DFT results

ScRu, (110) film, about 9 Å thick, with Ti for the outermost Sc by LDA+SOC → DOS within ~0.2 eV of EF 0.885 states/eV per atom
InAlO3 (indium aluminum oxide) (Cm) by LDA → formation energy -2.55 eV/atom
ordered Sn0.0625Ge0.0625Si0.875 (Cm) by PET-OMat-S (machine-learned potential) → volume per atom 21.4 Å³/atom
W3TaS7Se (P3m1) by PBE+D3(BJ) → lattice constant a 3.206 Å, length of lattice vector c 24.25 Å
CuI (copper iodide) (P3m1), 2D slab, 4-layer by HSE06 → calculated bandgap 2.95 eV; vs experiment: bulk CuI (sphalerite, F-43m): band gap = 2.95 eV (298 K, direct)
Pt3Ga7 intermetallic (Im-3m), Si replacing Ga (4-fold site), sublattice concentration 1/28 by PBEsol → lattice constant a 8.756 Å, ⟨dNN⟩ (dopant site, 4-fold coordination) 2.507 Å, ΔV/V (per-atom volumes) -0.295 %
ordered Zn0.5Cd0.5S0.75Se0.25 (Cm) by Stillinger-Weber (force field) → bulk modulus 68 GPa
Cs2GeCl6 (Fm-3m), (111) facet, slab thickness = 11.8 Å by revPBE (remark: doubtful: it includes the strain energy of another functional's geometry) → surface energy per unit area 0.00 J/m2
wurtzite AlAs (P63mc), (10-10) surface, 10.4 Å film by PBE → electron affinity 3.77 eV; vs experiment: AlAs (F-43m): electron affinity = 3.5 eV (approximate value)
ordered Ga0.5Al0.5Sb0.5As0.5 (R3m), (11-20) facet, slab thickness = 4.2 Å by LDA → electron affinity 3.73 eV
GeSi2 (P3m1), Al substituting for Ge (site 2 of 2), 1 in 8 by HSEsol (remark: doubtful) → cell spin magnetic moment 0.000 μ_B, maximum local spin moment 0.000 μ_B
CuBi2 intermetallic (I4/mcm), (101) facet, slab thickness = 8.8 Å by PBE (remark: doubtful) → DOS within ~0.2 eV of EF 0.503 states/eV per atom
ordered CdSe0.2Te0.8 (Cm), neutral vacant Te site (site 3 of 4), 30-atom simulation cell by LDA → calculated largest spacing between adjacent energy levels near the Fermi level 0.374 eV, calculated energy gap between occupied and unoccupied states 0.374 eV; vs experiment: undoped CdSe0.2Te0.8 (alloy, F-43m): band gap = 1.43 eV (photoluminescence)
TiO2 (anatase) by PBE → lattice constant a 3.803 Å, length of lattice vector c 9.712 Å; vs experiment: a = 3.793, c = 9.512 Å (anatase)
MoGeSi (Cmmm), (010) facet, slab thickness = 8.1 Å by PBE → DOS within ~0.2 eV of EF 0.454 states/eV per atom
InAl2BP4 (P3m1), (11-20) facet, slab thickness = 9.4 Å by LDA (remark: doubtful: it includes the strain energy of another functional's geometry) → surface energy per unit area 0.51 J/m2
CuPt-ordered GaP0.5As0.5 by PET-OMat-S (machine-learned potential) → highest Γ-point phonon frequency of the simulation cell 357.3 1/cm
HfW3O8 (hafnium tungsten oxide) (Pmmm) by r²SCAN (remark: doubtful: it includes the strain energy of another functional's geometry) → formation energy -2.32 eV/atom
wurtzite GaAs (P63mc) by PBE+D3(BJ) → volume per atom 23.4 Å³/atom; vs experiment: GaAs (F-43m): volume = 22.59 Å³/atom (diffraction)
Si2CGe (R3m), neutral Si antisite on the C site (next to 3 Ge and 1 Si), 32-atom supercell, referenced to the pure elements by PBE+D3 (remark: doubtful: it includes the strain energy of another functional's geometry) → E_form -0.16 eV
BiTaSe4 (bismuth tantalum selenide) (P2/m) by PBE+D3(BJ) → lattice constant a 5.834 Å, lattice parameter b 3.733 Å, length of lattice vector c 6.965 Å, ρ_calc 7.733 g/cm3, mean distance to the closest neighbouring atom 2.640 Å, lattice angle β of the conventional cell 92.42 degrees
ordered SnS1.75Se0.25 (P1) by r2SCAN+D3(BJ) → lattice constant a 3.682 Å, lattice parameter b 6.369 Å, length of lattice vector c 12.54 Å
ordered Ta0.5Nb0.5P (Pc) by r2SCAN+rVV10 → calculated bandgap 0.00 eV
YGaAl4N6 (yttrium gallium aluminum nitride) (Cm), neutral vacant N site (site 1 of 6), 36-atom supercell, referenced to the pure elements by PET-OMat-S (machine-learned potential) → E_form 2.45 eV